## V6WMo (P4/mmm)
LAK results
volume: 15 Å³ per atom

## tetragonal lanthanum orthovanadate
mBEEF results
volume: 15 Å³ per atom
measured: LaVO4 (P21/c): volume = 13.91 Å³/atom (diffraction)

## Zr4N2AsSb (No. 187)
SevenNet-l3i5 (machine-learned potential) results
remark: doubtful: it relaxed to a cell whose proportions differ from the given one's by over 8%
volume: 17 Å³ per atom

## Y2Si (No. 63)
OFR2 results
volume: 25 Å³ per atom

## LiBeZrAu (No. 216)
AM05+SOC results
volume: 15 Å³ per atom

## CaSn2O5 (No. 63)
rigid-ion Morse (force field) results
volume: 14 Å³ per atom

## In3ScAl2Sb6 (No. 25)
PBEsol results
volume: 33 Å³ per atom

## TaV2SiC4 (No. 156), under biaxial strain of +1% in the (10-10) plane
HISS results
volume: 12 Å³ per atom

## R-niobia (No. 12), uniaxial strain ε = -2% along [010]
LDA results
volume: 14 Å³ per atom
measured: unstrained Nb2O5 (C2/m): volume = 14.64 Å³/atom (diffraction)

## LuAt3 (No. 63)
PET-MAD-S 1.6+D3(BJ) (machine-learned potential) results
volume: 40 Å³ per atom

## RbSrCO3F (No. 187)
LDA results
volume: 15 Å³ per atom
measured: volume = 16.65 Å³/atom (293 K, diffraction)

## ZnAg (No. 166)
BEEF-vdW results
volume: 17 Å³ per atom
measured: ZnAg (Pm-3m): volume = 15.72 Å³/atom (diffraction)

## Ga3Al2P3As2 (No. 44)
MACE-MPA-0 (machine-learned potential) results
volume: 22 Å³ per atom

## Ag2ZnPbTe4 (No. 121), pressure: 3 GPa
HSE06 results
volume: 31 Å³ per atom

## Re2STe3 (No. 164)
rVV10 results
volume: 25 Å³ per atom

## GePbSi2C3Sn (No. 8)
PET-OMat-S (machine-learned potential) results
volume: 16 Å³ per atom

## Sc3LiAl2 (No. 123)
LDA results
volume: 19 Å³ per atom

## SnCuGe (No. 216)
MS0 results
volume: 19 Å³ per atom

## RuTi3CN (No. 38)
SOGGA results
volume: 12 Å³ per atom

## Co2SbAsS2 (No. 4), uniaxial strain ε = +1% along [001]
HSE06 results
volume: 15 Å³ per atom

## Ca3NF3 (No. 11)
r2SCAN+D3(BJ)-ATM results
volume: 15 Å³ per atom

## K2SiF2Cl4 (C2/m)
WC results
volume: 22 Å³ per atom

## Cu3InSnSe2 (No. 166)
PBEsol results
volume: 18 Å³ per atom

## Pt3Cd2Cu (No. 164)
HSE06 results
volume: 16 Å³ per atom

## Mg4GeSe5 (No. 87)
PBEsol results
volume: 21 Å³ per atom

## Rh5Cu (P4/mmm), at 16 GPa
HSE06 results
volume: 13 Å³ per atom

## Y2HfN3 (No. 164)
PET-OMAD-S (machine-learned potential) results
volume: 13 Å³ per atom

## SrAu4In (No. 216)
r2SCAN results
volume: 21 Å³ per atom

## anatase titanium(IV) oxide (No. 141), uniaxial strain ε = +0.8% along [001]
PBEsol results
volume: 11 Å³ per atom
measured: unstrained TiO2 (I41/amd): volume = 11.17 Å³/atom (diffraction)

## antiperovskite Sr3PbO (No. 221)
PBEsol results
volume: 27 Å³ per atom
measured: volume = 27.32 Å³/atom (diffraction)

## CaMgGa3 (No. 119)
PBEsol results
volume: 20 Å³ per atom

## Y2AlN3 (No. 71), under biaxial strain of +1.6% in the (010) plane
PBEsol results
volume: 13 Å³ per atom